Computed values

2H-WS2 in P63/mmc, -1% uniaxial strain along [1-100] by MACE-MPA-0+D3(BJ) (machine-learned potential) -> volume per atom 17.8 A^3/atom [measured: unstrained WS2 (P63/mmc): volume = 17.68 Å³/atom (diffraction)]
ZrMoGe4 in Cmmm by DFT (LDA) -> volume per atom 16.0 A^3/atom
BaSr4N2Te2 in C2/m by DFT-PBEsol -> volume per atom 30.3 A^3/atom
Zr3InB (zirconium indium boride) in Pm-3m by optPBE-vdW -> volume per atom 20.4 A^3/atom